Computed values

indium aluminum selenide InAlSe2 [#15] | PET-OMat-S (machine-learned potential) | V/N 28.7 A^3/atom
ScPoBr [Pmmn], neutral Po-on-Sc antisite, 24-atom cell | rVV10 | calculated E_LUMO − E_HOMO 0.000 eV
hexagonal hafnium diboride | GGA-PBEsol | V/N 9.7 A^3/atom; vs experiment: volume = 9.90 Å³/atom (diffraction)
Cd2Hg2SSe3 [P3m1], (11-20) surface, 8.6 Å film | r²SCAN | calculated Eg^dir 1.479 eV
chromium manganese silicide Cr5MnSi2 [#115], neutral Cr antisite on the Si site (CrSi), 32-site supercell, all Δμ = 0 relative to the elemental phases | PET-OMat-S (machine-learned potential) | E_f 1.64 eV
tungsten dioxide (WO2) [#225], (110)-oriented surface, 13.8 Å thin film | vdW-DF3-opt2 | density of electronic states g(E) within roughly 0.2 eV on either side of the Fermi level 0.690 states/eV per atom
CeRh2Sn2 intermetallic [#129], (100)-oriented surface, 4.4 Å thin film | r2SCAN+SOC (remark: doubtful) | WF 3.90 eV
titanium manganese sulfide TiMn2S6 [#12], freestanding sheet, 2L | TM | calculated energy gap 0.00 eV
Zn3Cd4Se2Te5 [#160], neutral vacancy on the Zn sublattice (VZn) (site 1 of 3), 42-site supercell, all Δμ = 0 relative to the elemental phases | r²SCAN | E_f 2.66 eV
Ca4Cu3Al intermetallic [#25], Ag replacing Cu (AgCu) (site 1 of 3), substitution level 1/12 | HSE | density of electronic states g(E) within roughly 0.4 eV on either side of the Fermi level 0.543 states/eV per atom
yttrium bismuth oxide YBiO3 [#161] | r²SCAN | calculated energy gap 3.55 eV; vs experiment: YBiO3 (defective fluorite-type cubic, Fm-3m): smallest direct gap = 3.6 eV (film, spectroscopic ellipsometry and optical transmission)
silicon dioxide (SiO2) [#1], Sb replacing Si (SbSi) (site 1 of 4), substitution level 1/16 | r²SCAN (remark: doubtful: it includes the strain energy of another functional's geometry) | substitution energy E_sub 6.46 eV